formula  symmetry  system  functional  remark  calculated smallest direct gap [eV]  observed
AsSbSeTe2  -  two-dimensional crystal  DFT-PBE  -  0.683  -
Zn2SSe  P-4m2  +3% biaxial strain in the (100) plane, other dimensions held  PBE0@PBE  -  3.095  -
MoSeTe  -  two-dimensional crystal  DFT-HSE06  -  1.910  -
LuSiGeNbO8  I-4m2  at 4 GPa  HSE06+D3(BJ)-ATM  -  4.746  -
HfZrTi2O8  C2/m  -  DFT-PBEsol  -  2.110  -
platinum diselenide  -  two-dimensional crystal, uniaxially strained in-plane by +4%, normal to a shortest lattice vector, remaining dimensions unchanged  DFT (LDA)  -  1.265  -
In3GaSe2S2  P3m1  -3% equibiaxial strain in (0001), other strain components zero  PBE+D3(BJ)  -  1.030  -
K2TaNbO6  P4mm  -  HSE03  -  3.507  -
cubic zirconium dioxide  Fm-3m  -  PBE0@PBE  -  6.364  ZrO2 (monoclinic, P21/c): smallest direct gap 5.3 eV (electron energy loss spectroscopy)
SiSn  R-3m  -  DFT (LDA)  -  0.451  -
HgInAlTe4  I-4  -  HSE06@PBE  -  1.667  -
Ge2In2O5  P-3m1  cell parameters taken from Ge2Ga2O5  DFT-PBE  -  0.809  -
tetragonal PTO  P4mm  ε_[001] = +0.8%, uniaxial  DFT-HSE06  -  3.890  -
Sn2CO6  C2  -  DFT-r2SCAN  -  2.539  -
MgCd2ZnO4  Pm  +5.4% shear strain between [100] and [010]  DFT (LDA)  -  0.486  -
3C-SiC  F-43m  at 10 GPa  PW91  -  4.603  SiC (3C, F-43m) at ambient pressure: smallest direct gap 6.0 eV (298 K)
InAlO3  R3c  -  DFT-HSE06  -  3.878  -
Bi2PbSnO6  Pmm2  -  SCAN  -  1.278  -
Sr2HfSnO6  P4/m  -  mBJ  -  5.494  -
GaAlN2  P3m1  biaxially strained by -1% in the (0001) plane  DFT-PBE  -  2.746  -
NaYbS2  R-3m  +2% [0001] uniaxial strain, lateral dimensions fixed  DFT-HSE06  4f levels left out  4.288  -
zero-dimensional perovskite tetracesium lead hexabromide  -  -  HSE06@PBE  -  4.802  optical gap 3.94 eV (single crystal, 295 K, optical absorption)
AgBiO2  R-3m  -  DFT (LDA)  -  2.001  -
ScGa3Al2N6  P3m1  under 8 GPa pressure  DFT-PBE  -  2.779  -
InGa2P3  I-4m2  -  PBE0@PBE  -  2.631  -
CdZn3Te4  Pm  -  DFT-PBEsol  -  0.998  -
SrCaTi2O6  P4mm  cell parameters taken from SrPbTi2O6  DFT-PBEsol  -  2.389  -
BaSrGa4Te8  C2  +1.5% [001] uniaxial strain, lateral dimensions fixed  DFT-PBEsol  -  0.551  -
lanthanum lutetium oxide  P3m1  under 4 GPa pressure  PBE0@PBE  -  7.088  LaLuO3 (Pnma): optical gap 5.6 eV (at an unstated temperature, on a single crystal)
Al7P3As2Sb2  R3m  -1.5% biaxial strain in the (0001) plane  DFT-PBEsol  doubtful: the gap is so narrow that the bands may be crossed or inverted  0.690  -
HfZrSe4  -  two-dimensional crystal, strained +3% along both in-plane axes  optB88-vdW  -  0.865  -
cubic perovskite sodium tantalate  -  under 8 GPa pressure  LDA+SOC  -  2.763  NaTaO3 (perovskite, Pnma) at ambient pressure: band gap 4.0 eV (powder, solid-state synthesis at 850 °C)